DFT results

PBEsol run on ordered AlSb0.25As0.75 [I-42m, tetragonal] (remark: without LO-TO splitting) finished: ω_max(Γ) = 368 cm-1
PBEsol run on frankdicksonite (BaF2), at 4 GPa (remark: without LO-TO splitting) finished: ω_max(Γ) = 268 cm-1; vs expt.: BaF2 (fluorite, Fm-3m) at ambient pressure: highest zone-centre phonon 240.9 cm⁻¹ (single crystal, 300 K, Raman spectroscopy)
PBEsol run on cubic diamond (C), at 4 GPa (remark: without LO-TO splitting) finished: ω_max(Γ) = 1317 cm-1; vs expt.: C (diamond, Fd-3m) at ambient pressure: highest zone-centre phonon 1331 cm⁻¹ (Raman)
PBEsol run on ordered Ga0.5Al0.5P [P-4m2, tetragonal] (remark: without LO-TO splitting) finished: ω_max(Γ) = 434 cm-1
PBEsol run on Pt2Ga3 intermetallic [P-3m1, trigonal] (remark: without LO-TO splitting) finished: ω_max(Γ) = 223 cm-1
PBEsol run on rock-salt NbC, +2.4% uniaxial strain along [110], other dimensions held (remark: without LO-TO splitting) finished: ω_max(Γ) = 542 cm-1; vs expt.: unstrained NbC (Fm-3m): zone-centre TO phonon 17 THz (zone-centre optical mode, TO and LO not distinguished)
PET-MAD-S 1.6 (machine-learned potential) run on tantalum tungsten germanide TaWGe4 [P4/mmm, tetragonal] (remark: without LO-TO splitting) finished: ω_max(Γ) = 246 cm-1
PET-MAD-S 1.6 (machine-learned potential) run on hafnium titanium niobium nitride Hf2TiNbN4 [I-4m2, tetragonal] (remark: without LO-TO splitting) finished: ω_max(Γ) = 546 cm-1
PBEsol run on ordered In0.25Al0.75P0.5As0.5 [P-4m2, tetragonal] (remark: without LO-TO splitting) finished: ω_max(Γ) = 418 cm-1
PBEsol run on IrO2 [P42/mnm] (remark: without LO-TO splitting) finished: ω_max(Γ) = 758 cm-1; vs expt.: highest zone-centre phonon 752 cm⁻¹ (rutile, Raman scattering)
r²SCAN run on hafnium niobium carbide HfNbC2 [R-3m, rhombohedral] (remark: without LO-TO splitting) finished: ω_max(Γ) = 699 cm-1
PBEsol run on MgAg2Al intermetallic [Fm-3m, cubic] (remark: without LO-TO splitting) finished: ω_max(Γ) = 252 cm-1
PET-OMat-S (machine-learned potential) run on WMoCSi [Pmm2] (remark: without LO-TO splitting) finished: ω_max(Γ) = 537 cm-1
PBEsol run on B2NP [P-4m2, tetragonal] (remark: without LO-TO splitting) finished: ω_max(Γ) = 975 cm-1
PBEsol run on BeZnS2 [R3m], +0.5% uniaxial strain along [0001] (remark: without LO-TO splitting) finished: ω_max(Γ) = 569 cm-1
r²SCAN run on rhombohedral YOF [R-3m], at 10 GPa (remark: without LO-TO splitting) finished: ω_max(Γ) = 510 cm-1